{"formula": "GaSe, doped with 10^16.55 cm⁻³ Cd, grown at 900 °C with anion share 1", "xc": "Our DFT code (r2SCAN)", "log₁₀(p/cm⁻³)": 16.40, "base-10 logarithm of the compensating charge per cubic centimeter": 14, "solid solubility as log10(atoms/cm³)": 18.03, "dopant chemical potential relative to saturation [eV]": -0.418}
{"formula": "barium cadmium antimonide BaCd₂Sb₂", "sg": "#164", "case": "(011̄2) surface", "xc": "r2SCAN+rVV10", "surface formation energy [J/m^2]": 0.58}
{"formula": "Cd₄P₂Cl₃", "sg": "#205", "xc": "DFT-HSE06", "calculated bandgap energy [eV]": 2.32, "experiment": "Cd4P2Cl3 (phase not stated): optical gap = 2.21 eV (UV-visible absorption)"}
{"formula": "tetragonal YOCl", "xc": "DFT-HSE06", "calculated bandgap energy [eV]": 6.49}
{"formula": "potassium neodymium telluride KNdTe₄", "sg": "#125", "case": "face: (0 0 1)", "xc": "a learned potential, on slabs that it relaxed and DFT didn't", "weighted surface energy ⟨γ⟩ from the Wulff construction (slabs optimised with an ML potential, not with DFT) [J/m^2]": 0.49, "area fraction of the dominant facet family in the Wulff shape (MLIP-relaxed slabs, no DFT relaxation) [%]": 38, "flatness of the Wulff polyhedron based on surface slabs relaxed only with a machine-learned force field": 1.47, "Wulff shape elongation (MLIP-relaxed slabs, no DFT relaxation)": 1, "Wulff shape sphericity (MLIP-relaxed slabs, no DFT relaxation)": 0.94, "{001} contribution to the surface area of the equilibrium crystal shape (ECS), from slabs optimized with an ML potential rather than DFT [%]": 23}
{"formula": "ThAsSe", "sg": "P4/nmm", "xc": "r2SCAN+rVV10", "calculated bandgap energy [eV]": 0.00, "experiment": "band gap = 0 eV (metallic, no gap)"}
{"formula": "Ti2NiPt5", "sg": "Pmm2", "xc": "DFT-r2SCAN", "average volume per atom [Å³ per atom]": 14.6}
{"formula": "BiTiO₃Cl", "sg": "#12", "xc": "r2SCAN+rVV10", "total magnetic moment per atom [μB/atom]": 0.00}
{"formula": "850 °C-grown Ge with 10^19.63/cm³ Ga doping", "xc": "VASP (PBEsol with hybrid band edges)", "remark": "in holes, at the solubility limit", "log10 doping limit (cm⁻³)": 20.63}
{"formula": "copper sulfide CuS", "sg": "#186", "xc": "DFT-r2SCAN", "crystallographic density D_x [g/cm^3]": 4.61, "energy of cohesion [eV per atom]": 3.68, "electronic density of states at the Fermi level N(E_F) [per eV per atom]": 0.766, "experiment": "CuS (P63/mmc): cohesive energy = 670.2 kJ/mol (298 K); CuS (hexagonal, P63/mmc): density = 4.68 g/cm³ (293 K)"}
{"formula": "RuB₄S₄", "sg": "#1", "xc": "DFT-HSE06", "calculated E_g^dir [eV]": 3.18}
{"formula": "V3Ge4Si2", "sg": "C222", "xc": "DFT-r2SCAN", "E_f [eV per atom]": -0.21}
{"formula": "rutile ZnF2", "sg": "P42/mnm", "xc": "DFT-r2SCAN", "E_f [eV per atom]": -2.59, "experiment": "formation enthalpy = -764.4 kJ/mol, or -2.641 eV/atom (298 K, fluorine bomb calorimetry)"}
{"formula": "Si: the Si(001) surface with 1 As, 1 P and 3 H added, structure 232ae2", "xc": "Our DFT code (PBEsol)", "E − E_start [eV]": 0.12}
{"formula": "scheelite LiYF₄", "xc": "r2SCAN+rVV10", "electron density-of-states effective mass [m_0]": 6.13, "minimum directional electron effective mass [m_0]": 9.79, "effective electron mass m_n* in the direction of largest mass [m_0]": 12.81, "splitting between the lowest and next conduction bands at the conduction band minimum [eV]": 0.13, "hole density-of-states effective mass [m_0]": 20.62, "m_h* along the lightest direction [m_0]": 8.36}
{"formula": "cubic perovskite CsCaF₃", "case": "(100) surface", "xc": "r2SCAN+rVV10", "surface formation energy [J/m^2]": 0.53}
{"formula": "N₂ bound to the Na atom in the +2% strained LiF(001) surface", "xc": "PBE-D3", "distance d to the binding site [Å]": 2.74, "vacuum level shift [eV]": -0.13}
{"formula": "TaAu₂ intermetallic", "sg": "#129", "case": "(001) surface", "xc": "DFT-r2SCAN", "surface formation energy [J/m^2]": 0.80}
{"formula": "lanthanum lutetium arsenide LaLuAs", "sg": "#139", "xc": "r2SCAN+rVV10", "crystallographic density D_x [g/cm^3]": 8.22, "energy of cohesion [eV per atom]": 5.07, "electronic density of states at the Fermi level N(E_F) [per eV per atom]": 0.817}
{"formula": "NbSiAs", "sg": "#129", "xc": "DFT-r2SCAN", "average volume per atom [Å³ per atom]": 16.2, "experiment": "volume = 16.04 Å³/atom (diffraction)"}
{"formula": "ScNiRu intermetallic", "sg": "#74", "case": "neutral Ni monovacancy", "xc": "DFT-r2SCAN", "ΔM_tot per vacancy [μ_B]": 1.07}
{"formula": "SmNiGe", "sg": "Pnma", "xc": "DFT-r2SCAN", "E_f [eV per atom]": -0.78}
{"formula": "indium aluminum oxide InAlO₃", "sg": "#12", "xc": "r2SCAN+U, scaled to measurement", "Mn⁴⁺ ²E emission energy (r2SCAN+U) [eV]": 1.91}
{"formula": "potassium tungsten oxide K₂WO₄", "sg": "#12", "xc": "DFT-r2SCAN", "E_f [eV per atom]": -2.37, "experiment": "formation enthalpy = -1510.3 kJ/mol"}
{"formula": "CsLiSO₄", "sg": "#62", "xc": "GW (G0W0 from r2SCAN)", "calculated bandgap energy [eV]": 8.94}
{"formula": "2H-YCuO₂", "sg": "#194", "case": "(101̄0) surface", "xc": "r2SCAN+rVV10", "valence band maximum below the vacuum level [eV]": 4.87}
{"formula": "potassium lithium bismuth antimonide K₄Li₂BiSb", "sg": "#51", "xc": "HSE06+D3", "average volume per atom [Å³ per atom]": 33.3}
{"formula": "3-fold coordinated V_O in HfO₂ for Δμ(O) = −1.5 eV", "xc": "Our DFT code (r2SCAN, Freysoldt)", "relaxation energy for the first trapped electron [eV]": 1.11, "U parameter of the defect centre [eV]": 0.561, "E_b [eV]": 0.000}
{"formula": "Co2Ni3Al4", "sg": "I4/mmm", "xc": "DFT-r2SCAN", "average volume per atom [Å³ per atom]": 11.7}
{"formula": "tin tantalum oxide SnTa₂O₇", "sg": "#119", "xc": "r2SCAN+rVV10", "crystallographic density D_x [g/cm^3]": 7.18, "ΔE vs. competing phases [meV atom⁻¹]": 62, "energy of cohesion [eV per atom]": 6.72}
{"formula": "mercury beryllium sulfide HgBe₁₅S₁₆", "sg": "#217", "xc": "DFT-r2SCAN", "crystallographic density D_x [g/cm^3]": 2.93, "ΔE vs. competing phases [meV atom⁻¹]": 29}
{"formula": "OsZn2H6", "sg": "P21/c", "xc": "DFT-r2SCAN", "ΔE vs. competing phases [meV atom⁻¹]": -17}